Within PBE, RePdAgIn in F-43m (at 4 GPa) is found to have a N(E_F) of 0.461 states/eV per atom, a ⟨v_F⟩ of 5.242 10⁵ m/s, a spin polarization ratio near the Fermi energy of 18.66 % and a highest spin magnetic moment among all atomic sites of 1.808 μB.
Measurements on CdTe (F-43m) find a shear modulus of 14.2 GPa and a Young's modulus of 36.5 GPa (polycrystal, 298 K, hot-pressed). Measurements on CdTe (zincblende, F-43m) find a Poisson's ratio of 0.41. Within PBEsol, rock-salt CdTe in Fm-3m is found to have a N(E_F) of 0.502 states/eV per atom, a ⟨v_F⟩ of 5.477 10⁵ m/s, a Voigt–Reuss–Hill shear modulus of 21.92 GPa, a Hill Young's modulus E_H of 58.18 GPa, a total energy per atom referenced to the wurtzite (B4) structure of 118.4 meV/atom and a ν_VRH of 0.327.
Within r2SCAN, cubic vanadium carbide is found to have a N(E_F) of 0.542 states/eV per atom and a ⟨v_F⟩ of 4.869 10⁵ m/s.
MnPdPtNi in Pmmm (at 4 GPa) was studied in LDA, where its N(E_F) equals 1.002 states/eV per atom, its ⟨v_F⟩ equals 2.994 10⁵ m/s, its spin polarization ratio near the Fermi energy equals 4.15 % and its highest spin magnetic moment among all atomic sites equals 3.450 μB.
Ta2MoLi in Fm-3m was studied in r2SCAN, where its N(E_F) equals 0.765 states/eV per atom and its ⟨v_F⟩ equals 4.437 10⁵ m/s.
ZrPbS in P4/nmm (at 1 GPa) was studied in LDA (remark: doubtful), where its N(E_F) equals 0.379 states/eV per atom.
Within PBEsol, ordered PtGe0.5Si0.5 in Pmn21 is found to have a N(E_F) of 0.224 states/eV per atom.
PbAlSiH in P3m1 was studied in rVV10, where its N(E_F) equals 0.132 states/eV per atom.
Within PBE+D3, AsGaSe2Te in R3m is found to have a N(E_F) of 0.073 states/eV per atom.
Within PBEsol, Ta3Co3Ge2Si in P-6 is found to have a N(E_F) of 0.715 states/eV per atom.
Experiment gives Ni (Fm-3m) an ordered moment of 0.62 μB (for Ni, neutron scattering). fcc nickel was studied in r2SCAN, where its N(E_F) equals 1.248 states/eV per atom, its ⟨v_F⟩ equals 3.586 10⁵ m/s, its spin polarization ratio near the Fermi energy equals -76.94 % and its highest spin magnetic moment among all atomic sites equals 0.721 μB.
Within WC, InGaNAs in P3m1 is found to have a N(E_F) of 0.344 states/eV per atom and a ⟨v_F⟩ of 4.450 10⁵ m/s.
Within PBEsol, ZrN in P-6m2 (on the lattice of NbN) is found to have a N(E_F) of 0.726 states/eV per atom and a ⟨v_F⟩ of 3.416 10⁵ m/s.
L12 Pt3In in Pm-3m (+1.6% biaxial strain in the (111) plane) was studied in PBEsol, where its N(E_F) equals 0.800 states/eV per atom, its ⟨v_F⟩ equals 3.872 10⁵ m/s, its E_strain equals 8.256 meV/atom and its average in-plane stress (tensile positive) equals 5.109 GPa.
Ba2TiNbO6 in P4/mmm (uniaxially strained by +2% along [100]) was studied in vdW-DF-cx, where its N(E_F) equals 0.205 states/eV per atom, its E_strain equals 4.623 meV/atom and its σ (uniaxial, tension positive) equals 5.462 GPa.
Within PW91+SOC, Sn2CGe in P-4m2 (at 6 GPa) is found to have a N(E_F) of 0.105 states/eV per atom.